Ag2Cl6Cr (P-1, triclinic)
functional: r²SCAN+U+rVV10
net spin moment: 0.0 μB/atom

Ruddlesden–Popper Sr3Ti2O7 (I4/mmm)
functional: r²SCAN shifted to the HSE06 gap
n(0): 2.12
optical dielectric constant: 4.48
index of refraction at 589 nm: 2.19
Δn(λ → ∞): 0.027
birefringence at 589 nm: 0.029
Abbe number (νd): 22
expt.: electronic permittivity = 4.7 (powder, infrared reflectivity fit)

tetragonal AlPt3 (P4/mbm, tetragonal)
functional: r²SCAN
theoretical E_gap: 0.0 eV

stage-1 C6Eu
functional: r²SCAN
density of states at the Fermi energy: 0.24 per eV per atom

cupric selenate (C2/c, monoclinic)
functional: r²SCAN+U
average Bader charge of Cu: 1.30 e
average Bader charge of Se: 2.97 e
average Bader charge of O: -1.07 e

CuSr2Zn5 (Cmcm, orthorhombic)
functional: r²SCAN
unscreened Drude plasma frequency ħω_p: 3.73 eV
unscreened plasma energy (minimum over polarisation directions): 3.21 eV
lowest plasmon frequency: 10.63 eV
Q_LSP (−ε′/ε″) at 633 nm: 0.94
solar absorptivity of the opaque material: 28 %
luminous transmittance of a 10 nm thick film: 30 %

Th6Mn23-type Zr6Fe23 (Fm-3m)
functional: r²SCAN
electric field gradient Vzz at Zr: 6.84 ×10²¹ V/m²
asymmetry parameter η of the Zr EFG tensor: 0.00
magnitude of CQ(Zr): 29.1 MHz
highest-frequency Zr NQR line: 8.73 MHz

Tutton salt Rb2Cu(SO4)2·6H2O
functional: r²SCAN
E_above_hull: 0.0 meV atom⁻¹
crystal binding energy relative to isolated atoms: 3.87 eV per atom
crystal density: 2.61 g/cm³
expt.: density = 2.57 g/cm³

Te3TiZr (P2_1/m, monoclinic)
functional: HSE06
magnitude of the largest Ti magnetic moment within atomic spheres: 0.83 μB
magnitude of the largest Zr magnetic moment within atomic spheres: 0.17 μB

CuPd2Se2 (Ibam)
functional: r²SCAN
spectral reflectance R(λ) at 450 nm: 42 %
spectral reflectance R(λ) at 550 nm: 45 %
spectral reflectance R(λ) at 633 nm: 53 %
spectral reflectance R(λ) at 650 nm: 54 %

Ba2LaMg9 (R-3m, rhombohedral)
functional: r²SCAN
real dielectric function ε1(633 nm): -7.7
imaginary part of the dielectric function at 633 nm: 11

B6TaTi2 (P6/mmm, hexagonal)
functional: r²SCAN
interband part of Im ε(ω) at a photon energy of 3 eV: 14
interband part of Im ε(ω) at a photon energy of 5 eV: 8.9

barium digermanide (P-3m1, trigonal)
functional: r²SCAN
magnitude of CQ(Ge): 34.3 MHz
highest-frequency Ge NQR line: 5.72 MHz

CdCl6NiRb (C2, monoclinic)
functional: HSE06
theoretical lowest direct bandgap: 1.57 eV

SrFePtO6 (P312)
functional: r²SCAN
⟨μ_spin(Fe)⟩ including induced moments: 2.86 μB
⟨μ_spin(Pt)⟩ including induced moments: 0.81 μB

Al2Fe2IrMn2Pt (P-4m2, tetragonal)
functional: r²SCAN
K0: 161 GPa